DFT results

At the r2SCAN+rVV10 level, Cd2ZnSe3 (Imm2) shows an atomic volume of 26 Å³/atom.
At the r2SCAN+rVV10 level, tricalcium aluminate (R-3) shows an atomic volume of 14 Å³/atom. Measurements on Ca3Al2O6 (Pm-3m) find a volume of 13.43 Å³/atom (diffraction).